Simulation summary

ScAlN2 [R-3m]
functional: revPBE
electron effective mass: 0.38 m_e

Ca5CdO6 [Cm], +1.5% uniaxial strain along [100], other dimensions held
functional: PBE
electron effective mass: 0.43 m_e

Sr2HfTiO6 [Pmm2]
functional: PBEsol
electron effective mass: 1.50 m_e

hafnium tin oxide (HfSn3O8) [P2, no. 3], using the HfTi3O8 cell parameters
functional: PBEsol
electron effective mass: 0.32 m_e

InAlP2 [R3m], +1.2% uniaxial strain along [11-20]
functional: r2SCAN
electron effective mass: 0.37 m_e

Na6CdBr8 [Fm-3m], on the lattice of Na6CdCl8
functional: r²SCAN+D3(BJ)
electron effective mass: 0.39 m_e

brookite titanium dioxide [Pbca, no. 61], -0.8% equibiaxial strain in (010)
functional: GFN1-xTB (tight binding)
remark: doubtful
electron effective mass: 2.76 m_e
experimental value: unstrained TiO2 (anatase, I41/amd): electron mass = 1 m_e (approximate)

P2TeO8 [C2/m, no. 12]
functional: LDA
electron effective mass: 0.71 m_e

ordered InSe0.25S0.75 [P-3m1, no. 164], -1% equibiaxial strain in (0001)
functional: r²SCAN+D3(BJ)
electron effective mass: 0.17 m_e

yttrium aluminum nitride (YAlN2) [C2, no. 5]
functional: RPBE
electron effective mass: 0.68 m_e

Zn3InGaO6 [R3m]
functional: r2SCAN
electron effective mass: 0.22 m_e
experimental value: Zn3InGaO6 (R-3m): electron mass = 0.2 m_e (Seebeck coefficient against carrier density)

ordered In0.2Al0.8P0.6As0.4 [R3m, no. 160], +2.4% equibiaxial strain in (0001)
functional: PBE
remark: doubtful
electron effective mass: 0.14 m_e

W2MoO9 [P-3m1], -1.2% biaxial strain in the (11-20) plane
functional: r2SCAN
remark: doubtful
electron effective mass: 0.24 m_e

ordered Cd0.5Zn0.5S [P3m1, no. 156], +2.4% equibiaxial strain in (10-10)
functional: r2SCAN
electron effective mass: 0.17 m_e

ordered Ga0.8Al0.2Sb [I-4m2, no. 119]
functional: LDA
electron effective mass: 0.02 m_e

H12CuSnN2O6 [P-1, no. 2], +3% equibiaxial strain in (100)
functional: r²SCAN+D3(BJ)
remark: doubtful
electron effective mass: 3.69 m_e

MgVAsO6 [Cm, no. 8], uniaxially strained by +0.75% along [001]
functional: r2SCAN
remark: doubtful
electron effective mass: 2.93 m_e

ordered Al0.25Ga0.75BNP [P-6m2, no. 187]
functional: optB88-vdW
remark: doubtful: the gap is so narrow that the bands may be inverted
electron effective mass: 0.11 m_e

Ge2PBr, free-standing 2D crystal, both in-plane lattice constants changed by +2%
functional: PBE+D2
electron effective mass: 0.18 m_e

strontium titanium tin oxide (Sr2TiSnO6) [Fm-3m, no. 225]
functional: PBE
remark: doubtful: the result may have an error that comes from the set-up or the analysis
electron effective mass: 3.06 m_e

beta-bismuth monoiodide [C2/m, no. 12], +1.2% equibiaxial strain in (100)
functional: PBE+D3(BJ)
electron effective mass: 0.14 m_e
experimental value: BiI (C2/m): electron mass = 0.15 m_e (2.6e+18 carriers per cm³, in the basal plane, Shubnikov-de Haas cyclotron mass)

YSeH [P-6m2, no. 187], +1% equibiaxial strain in (0001)
functional: revPBE
electron effective mass: 0.28 m_e

B6N5P [R32, no. 155]
functional: rSCAN
electron effective mass: 0.69 m_e

lead tin titanium oxide (Pb2SnTiO6) [Pmm2, no. 25]
functional: PBE
electron effective mass: 0.60 m_e

ordered MoS1.5Se0.5 [P3m1, no. 156], uniaxially strained by +2.4% along [1-100]
functional: PBE+D3(BJ)
remark: doubtful
electron effective mass: 0.65 m_e

In6ScBN8 [P-42m, no. 111]
functional: LDA
electron effective mass: 0.17 m_e

magnesium zinc oxide (MgZn2O3) [P3m1, no. 156], P = 8 GPa
functional: r2SCAN
electron effective mass: 0.26 m_e

anti-CdCl2-type cesium oxide, -2.25% equibiaxial strain in (0001)
functional: r2SCAN
electron effective mass: 0.39 m_e

potassium gold sulfide (K4Au6S5) [P31m, no. 157]
functional: PBEsol
electron effective mass: 0.58 m_e

ordered Mg0.25Cd0.25Zn0.5S [P3m1, no. 156]
functional: GLLB-SC
electron effective mass: 0.21 m_e

bismuth aluminum oxide (BiAlO3) [R3m, no. 160], +1% equibiaxial strain in (0001)
functional: PBEsol
electron effective mass: 0.31 m_e

ZrO2 (zirconia) [P42/nmc, no. 137]
functional: PBE
electron effective mass: 0.82 m_e